Within PET-OMAD-S (machine-learned potential), zinc silicon nitride (P3m1) ((0001) in-plane biaxial strain of +3.6%) is found to have a lowest zone-center optical phonon frequency (negative if imaginary) of 93.53 1/cm.

Experimentally, Cd0.2Zn0.8Se (alloy, zincblende, F-43m) has a band gap of 2.37 eV (film, 300 K, spectroscopic ellipsometry). Within LDA, ordered Cd0.2Zn0.8Se (I-4m2) ((100) in-plane biaxial strain of -3%) is found to have a computed min. direct gap of 0.778 eV.

Within TPSS, In2SbBi (P21/m) is found to have a near-Fermi-level density of states (DOS, window half-width ≈ 0.2 eV) of 0.269 states/eV per atom.

Within rev-vdW-DF2, SbBN2 (P-62m) is found to have a near-Fermi-level density of states (DOS, window half-width ≈ 0.4 eV) of 0.369 states/eV per atom.

MnHfSr2O6 (P4/mmm) ((001) in-plane biaxial strain of +1.2%) was studied in PET-OMat-S (machine-learned potential) (remark: not the ground state), where its strain-induced change in total energy equals 3.738 meV/atom and its mean in-plane stress σ∥ (positive = tensile) equals 3.729 GPa.

NiPtCoMn (Pmm2) was studied in LDA, where its near-Fermi-level density of states (DOS, window half-width ≈ 0.2 eV) equals 1.402 states/eV per atom, its average band velocity magnitude at EF equals 1.980 10⁵ m/s, its spin polarization around the Fermi energy equals -2.17 % and its max. atomic spin moment ms equals 3.051 Bohr magnetons.

In experiments on SiC (P63mc), the volume is 10.36 Å³/atom (6-layer polytype, diffraction). 6H-silicon carbide was studied in r2SCAN, where its cell volume per atom equals 10.3 A^3/atom.

When Sr (Fm-3m) is measured, the shear modulus is 6.03 GPa. When Sr (fcc, Fm-3m) is measured, the Young's modulus is 16 GPa. strontium (C2/m) was studied in rev-vdW-DF2 (remark: doubtful: differences from other cells or methods may come from unequal k-meshes, smearings or other settings), where its GH equals 6.81 GPa and its Hill Young's modulus EH equals 17.10 GPa.

HfSnO4 (Pmn21) was studied in PBEsol, where its density equals 8.137 g cm⁻³, its average distance from each atom to its closest neighbor equals 2.069 Å, its lattice constant a equals 3.203 Å, its cell parameter along the b axis equals 9.592 Å, its c-axis lattice parameter equals 4.799 Å and its ⟨dNN⟩ (Hf site, 6-fold coordination) equals 2.075 Å.

Within Stillinger-Weber (force field), Cd4S3Te (P3m1) is found to have a lowest zone-center optical phonon frequency (negative if imaginary) of 49.63 1/cm.

Within PBE, AlBiO3 (R3) (remark: doubtful: it includes the strain energy of another functional's geometry) is found to have an enthalpy of formation of -1.89 eV per atom.

In experiments on MoN (hexagonal), the density is 9.18 g/cm³ (theoretical (full) density). MoN (P63/mmc) was studied in PBEsol, where its density equals 9.327 g cm⁻³, its average distance from each atom to its closest neighbor equals 2.145 Å, its lattice constant a equals 2.830 Å, its c-axis lattice parameter equals 11.29 Å and its shortest distance between molybdenum and a neighbouring atom equals 2.130 Å.

Os2Bi2O7 (Fd-3m) ((001) in-plane biaxial strain of +0.75%) was studied in r2SCAN, where its density equals 10.74 g cm⁻³, its average distance from each atom to its closest neighbor equals 2.075 Å, its shortest Os–neighbor distance in the first coordination shell equals 2.006 Å, its maximum distance from Os to its first-shell neighbors equals 2.012 Å and its lattice strain Δd/d0 of the (001) planes equals -0.698 %.

A two-dimensional structure of BiSnSbTe4 was studied in LDA, where its hole conductivity effective mass (directional harmonic mean) equals 0.148 m_e.

Experimentally, HgTe (zinc blende, F-43m) has a highest zone-centre phonon of 116 cm⁻¹ (film, 1.5 K, resonant Raman scattering). NaCl-type mercury telluride was studied in PW91 (remark: without LO-TO splitting), where its highest Γ-point phonon frequency equals 78 1/cm.

SnGeSb2Te5 (Cm) ((010) in-plane biaxial strain of +1%) was studied in PBEsol, where its strain-induced change in total energy equals 1.619 meV/atom and its mean in-plane stress σ∥ (positive = tensile) equals 0.787 GPa.

ordered Mg0.5Cd0.25Zn0.25Se (Pm) (uniaxial strain ∥ [100]: +1%) was studied in PBE, where its maximum distance from Se to its first-shell neighbors equals 2.690 Å and its ⟨ε⊥⟩ equals -0.288 %.

SnHfPb2O6 (Pmm2) (under uniaxial strain of +1.6% in the [100] direction, other dimensions fixed) was studied in HSE06@PBE, where its computed band gap Eg equals 3.49 eV.

Within PBE, BC2N (Pmm2) (uniaxial strain ∥ [010]: +3%) is found to have a strain-induced change in total energy of 13.28 meV/atom and an applied uniaxial stress (σ > 0 for tension) of 23.48 GPa.

ordered ZnSn0.5Ge0.5N2 (Pc) (under uniaxial strain of +1.5% in the [001] direction, other dimensions fixed) was studied in PBE, where its average distance from each atom to its closest neighbor equals 1.977 Å, its shortest N–neighbor distance in the first coordination shell equals 1.887 Å and its maximum distance from N to its first-shell neighbors equals 2.143 Å.

AgCoSi2 (Pmc21) ((100) in-plane biaxial strain of -3%) was studied in PBEsol, where its maximum distance from Co to its first-shell neighbors equals 2.398 Å and its lattice strain Δd/d0 of the (100) planes equals 4.554 %.

Fe6TiSi6 (P6/mmm) was studied in PET-OMat-S (machine-learned potential), where its enthalpy of formation equals -0.46 eV per atom.

Cd3Zn3SSe5 (P3m1) was studied in HSE06, where its computed band gap Eg equals 1.70 eV.

Ni6PtMn (P4/mmm) (uniaxial strain ∥ [110]: +1%) was studied in PBEsol, where its cell volume per atom equals 11.3 A^3/atom.